crystal	space group	system	method	remark	result	experiment
SnSi3	P3m1	(11-20) surface, 8.0 Å film, hydrogen-capped	PBEsol	-	ionization energy 4.75 eV	-
L12 Al₃Sc	Pm-3m	(111) surface plane, 14.1 Å film	LDA	-	E_vac − EF 4.50 eV	-
Zn₂Mg₂S₃Te	Amm2	-	r2SCAN	-	maximum phonon frequency at Γ (simulation cell) 387.1 cm-1; mixing enthalpy with respect to Amm2 Zn₄S₃Te and Amm2 Mg₄S₃Te 13.41 meV atom⁻¹	-
GaAlSc₂O₆	R3	-	PBEsol	-	volumetric mass density 4.531 g/cm3; ⟨dNN⟩ 1.957 angstrom; Al–neighbour distance averaged over the 6 closest atoms 1.943 angstrom; Ga–neighbour distance averaged over the 6 closest atoms 2.038 angstrom	-
wurtzite ZnS	P63mc	(11-20) surface, 7.6 Å film	PET-OMAD-S+D3(BJ) (machine-learned potential)	-	E_surf 0.74 J m-2	-
ordered Ge₀.₂₅Si₀.₇₅O₂	Cmmm	Ga_Si defect (site 2 of 2), 1 in 6	r2SCAN	-	ΔE_sub 4.57 eV	-
ordered In₀.₆Al₀.₄As	R3m	(11-20) surface plane, 8.4 Å film	r2SCAN+rVV10	-	theoretical band gap 1.47 eV	-
Bi₂Sn₄Se₇	C2/m	-	PBE	-	lattice constant a 13.61 angstrom; lattice parameter b 6.007 angstrom; unit cell dimension c 9.541 angstrom; β (conventional cell) 99.21 degrees	-
orthorhombic PbCsBr₃	-	-	PBE	-	formation energy from the elements -1.42 eV/atom	-
SnHfGe₂O₈	Cmm2	V_O× defect (site 2 of 4), 24-atom cell, from the pure elements	r2SCAN	-	E_form 5.04 eV	-
LiInO	Cmmm	V_In× defect, under -0.8% of biaxial strain in the (110) plane (on the ordered crystal's own axes), 24-atom cell	LDA	-	average outward breathing displacement of the defect's nearest neighbours 0.342 angstrom; largest displacement magnitude among host-lattice atoms 0.871 angstrom	-
Ba3GaN3	-	(0001) film, about 8 Å thick (on the ordered crystal's own axes), with Sc for the outermost Ga	PW91	-	ionization energy 2.38 eV	-
SiS2-type BeBr₂	-	-	PBEsol	-	mean clamped-ion dielectric constant 3.136; long-wavelength index of refraction (isotropic average) 1.771	-
cubic Mg₂Ge	-	P_Ge defect, 1 in 8	TPSS	-	ΔE_sub -0.51 eV	-
CdO	F-43m	V_Cd× defect, 32-atom cell, O-rich	PBE	doubtful	E_form 2.86 eV	-
S	P3₁21	Sb_S defect, 1 in 27	PBEsol+D3	-	theoretical width of the largest electronic gap close to EF 0.930 eV; theoretical E_gap (HOMO-LUMO) 0.742 eV	undoped S (orthorhombic, Fddd): band gap = 2.6 eV
MgHgZn3S5	Cm	neutral Zn vacancy (site 1 of 3), 30-atom cell	SCAN	doubtful: the moment doesn't fit the electron count, so bands are partly filled on this k-mesh	theoretical width of the largest electronic gap close to EF 1.428 eV; theoretical E_gap (HOMO-LUMO) 0.000 eV	-
theta-Al₂O₃	-	-	PBE	-	V/N 9.7 Å^3/atom	volume = 9.37 Å³/atom (diffraction)
SnInNi₂	Fm-3m	-	PBE	-	V/N 15.9 Å^3/atom	-
Cd₆TeS₃Se₂	Cm	V_Se× defect (site 2 of 2), 36-atom cell	r2SCAN	-	average outward breathing displacement of the defect's nearest neighbours -0.246 angstrom; largest displacement magnitude among host-lattice atoms 0.805 angstrom	-
HfZnSb₂	R3m	Cuᵢ× defect, 28-atom cell	PBE0	doubtful	net magnetic moment of the simulation cell (spin only) 1 μB	-
ScInO3	R3c	(11-20) surface, 8.1 Å film	PBEsol	-	EA 4.50 eV	-
Zr₂CN	R-3m	-	PBE	-	theoretical band gap 0.00 eV	-
LaYZr2O7	Imma	-	SevenNet-0+D3(BJ) (machine-learned potential)	-	elastic Debye temperature θD 512.9 K	-
ordered In₀.₅Ga₀.₅N	P3m1	Sc_In defect, 1 in 9	PET-OMat-S (machine-learned potential)	-	ΔE_sub -3.45 eV	-
SeS3	Im-3m	-	MACE-MPA-0 (machine-learned potential)	-	V/N 18.8 Å^3/atom	-
NbLuBa₂O₆	Fm-3m	V_Ba× defect, 30-atom cell	LAK	-	net magnetic moment of the simulation cell (spin only) 2 μB; maximum local spin moment 0.190 μB	-
VTi₂HfO₈	Pm	-	PBEsol	-	maximum local spin moment 0.733 μB	-
ZrCaO₃	P3m1	Hf_Zr defect, under +2% of biaxial strain in the (0001) plane (on the ordered crystal's own axes), 1 in 6	PBE	doubtful: it includes the strain energy of another functional's geometry	ΔE_sub -0.09 eV	-
W4MoS10	Cm	-	MACE-MPA-0+D3(BJ) (machine-learned potential)	-	bulk modulus 62 GPa	-
ordered Sn₀.₃₇₅Ge₀.₆₂₅	P3m1	Tl_Sn defect (site 1 of 3), 1 in 12	PBEsol	-	theoretical E_gap (HOMO-LUMO) 0.000 eV	-
WHfO₄	P4/mmm	(101) surface plane, 5.8 Å film	PBE	-	E_vac − EF 3.82 eV	-